At the LDA level, rhombohedral Pb2SeTe (R-3m, #166) (remark: doubtful: it includes the strain energy of another functional's geometry) shows an E_f of -0.40 eV per atom.
In experiments on TiNiSi (Pnma), the volume is 13.19 Å³/atom (diffraction). According to r2SCAN, TiNiSi (F-43m) has a cell volume per atom of 14.2 Å³ per atom.
At the MACE-MPA-0+D3(BJ) (machine-learned potential) level, monoclinic ScAlN2 (C2/m, #12) ((010) biaxial strain, ε∥ = +1.6%, ε⊥ = 0) shows an energy relative to the unstrained structure of 8.599 meV/atom and an average in-plane stress (σxx + σyy)/2 (tensile > 0) of 8.444 GPa.
At the PBE level, trigonal Na3BrI2 (P-3m1, #164) ((0001) biaxial strain, ε∥ = +3%, ε⊥ = 0) shows a nearest-neighbor distance averaged over all atoms of 3.221 Å, a smallest first-neighbour distance of iodine of 3.289 Å and a first-shell I bond distance (max.) of 3.290 Å.